At the r2SCANh level, CuZn₃Ni₃₆O₄₀ in P-1, no. 2 (remark: the magnetic order is undecided) shows a largest local moment of 1.66 μ_B and a μ0M of 0.11 T.

At the DFT-r2SCAN level, Fe₂Ir in Cmcm, no. 63 shows a largest local moment of 3.21 μ_B, a μ0M of 2.09 T, a Fermi-level spin polarization magnitude of 31 % and a ferromagnetic stabilization energy relative to the lowest competing magnetic order of 76 meV per magnetic atom.

According to r2SCAN+rVV10, Ta₂NiSe₄ in P-3m1, no. 164 (remark: the magnetic order is undecided) has a largest local moment of 0.93 μ_B, a μ0M of 0.00 T, a Fermi-level spin polarization magnitude of 0.00 % and a ferromagnetic stabilization energy relative to the lowest competing magnetic order of 0.0 meV per magnetic atom.

According to DFT-r2SCAN, Co₃Sn₅Ge in C2/m, no. 12 has a largest local moment of 0.91 μ_B, a μ0M of 0.12 T, a Fermi-level spin polarization magnitude of 20 % and a ferromagnetic stabilization energy relative to the lowest competing magnetic order of 15 meV per magnetic atom.

According to DFT-r2SCAN, anti-Th3P4-type La₄Bi₃ has a largest local moment of 0.30 μ_B, a μ0M of 0.13 T, a Fermi-level spin polarization magnitude of 9 % and a ferromagnetic stabilization energy relative to the lowest competing magnetic order of 15 meV per magnetic atom.

According to r2SCAN+U+rVV10, NiSeO₄ in Cmcm, no. 63 has a largest local moment of 1.71 μ_B, a μ0M of 0.00 T and a ferromagnetic stabilization energy relative to the lowest competing magnetic order of -13 meV per magnetic atom.

According to DFT-r2SCAN, Sn₈Ge₁₅ReO₄₈ in P1, no. 1 (remark: the magnetic order is undecided) has a largest local moment of 0.44 μ_B, a μ0M of 0.01 T and a ferromagnetic stabilization energy relative to the lowest competing magnetic order of 0.0 meV per magnetic atom.

According to r2SCAN+U, Ni₂Te₃O₈ in C2/c, no. 15 has a largest local moment of 1.70 μ_B, a μ0M of 0.00 T and a ferromagnetic stabilization energy relative to the lowest competing magnetic order of -8 meV per magnetic atom.

At the r2SCAN+U level, Lu7HfW8O32 in P1 (remark: the magnetic order is undecided) shows a largest local moment of 0.84 μ_B and a μ0M of 0.19 T.

At the DFT-r2SCAN level, Mg₇Fe(O₂)₈ in R-3, no. 148 (remark: the magnetic order is undecided) shows a largest local moment of 3.42 μ_B, a μ0M of 0.20 T and a ferromagnetic stabilization energy relative to the lowest competing magnetic order of 0.0 meV per magnetic atom.

According to r2SCAN+rVV10, Ni4Cu5 in I4/mmm has a largest local moment of 0.49 μ_B, a μ0M of 0.00 T, a Fermi-level spin polarization magnitude of 0.00 % and a ferromagnetic stabilization energy relative to the lowest competing magnetic order of -5 meV per magnetic atom.

At the r2SCAN+U level, MnSiO₃ in C2/c, no. 15 shows a largest local moment of 4.24 μ_B, a μ0M of 0.00 T and a ferromagnetic stabilization energy relative to the lowest competing magnetic order of -13 meV per magnetic atom.

According to DFT-r2SCAN, Pu₆ZrO₁₂ in R-3, no. 148 has a largest local moment of 4.08 μ_B, a μ0M of 1.17 T, a Fermi-level spin polarization magnitude of 100 % and a ferromagnetic stabilization energy relative to the lowest competing magnetic order of 11 meV per magnetic atom.

According to DFT-r2SCAN, Nd₃Co₁₃B₂ in P6/mmm, no. 191 (remark: 4f moments left out; the magnetic order is undecided) has a largest local moment of 1.93 μ_B, a μ0M of 0.84 T, a Fermi-level spin polarization magnitude of 58 % and a ferromagnetic stabilization energy relative to the lowest competing magnetic order of 3 meV per magnetic atom. When it is measured, the ordered moment is 1.5 μB (for Nd, 295 K, 2e site, neutron diffraction) and the saturation moment per atom is 0.9733 μB (295 K, neutron diffraction).

According to r2SCAN+U, Ca₈TaMo₁₅O₃₂ in C2, no. 5 has a largest local moment of 1.75 μ_B, a μ0M of 0.02 T and a ferromagnetic stabilization energy relative to the lowest competing magnetic order of -134 meV per magnetic atom.

According to r2SCAN+U+rVV10, Bi₂NiMnO₆ in C2/c, no. 15 has a largest local moment of 2.71 μ_B, a μ0M of 0.50 T and a ferromagnetic stabilization energy relative to the lowest competing magnetic order of 13 meV per magnetic atom. Experiment gives Bi2NiMnO6 (monoclinic rock-salt ordered double perovskite, C2) a saturation moment per atom of 0.41 μB (ceramic, 5 K, SQUID magnetometry).

At the DFT-HSE06 level, InV₂O₆ in C2/m, no. 12 shows a largest local moment of 0.72 μ_B and a μ0M of 0.00 T.

According to DFT-r2SCAN, Mg₂Sc₃TiS₈ in R-3m, no. 166 (remark: the magnetic order is undecided) has a largest local moment of 0.78 μ_B, a μ0M of 0.04 T and a ferromagnetic stabilization energy relative to the lowest competing magnetic order of 0.0 meV per magnetic atom.

At the r2SCAN+D4 level, Y3Zr2N4 in P-3m1 shows a largest local moment of 0.12 μ_B, a μ0M of 0.00 T and a Fermi-level spin polarization magnitude of 0.00 %.

At the r2SCAN0 level, Ag₈Bi₇OsF₃₂ in C2/m, no. 12 shows a largest local moment of 0.58 μ_B and a μ0M of 0.02 T.

According to r2SCAN+U, Ba₂GdCu₂CoO₇ in Pmmm, no. 47 has a largest local moment of 6.89 μ_B, a μ0M of 0.00 T and a ferromagnetic stabilization energy relative to the lowest competing magnetic order of -16 meV per magnetic atom.

At the DFT-r2SCAN level, YWN2 in P63/mmc (remark: the magnetic order is undecided) shows a largest local moment of 0.17 μ_B, a μ0M of 0.15 T and a Fermi-level spin polarization magnitude of 6 %.

According to DFT-r2SCAN, U₃Co₄Ge₇ in I4/mmm, no. 139 has a largest local moment of 2.14 μ_B, a μ0M of 0.07 T and a Fermi-level spin polarization magnitude of 0.00 %.

According to DFT-r2SCAN, CaFe4O6 in Cmcm has a largest local moment of 3.52 μ_B, a μ0M of 0.00 T and a ferromagnetic stabilization energy relative to the lowest competing magnetic order of -118 meV per magnetic atom.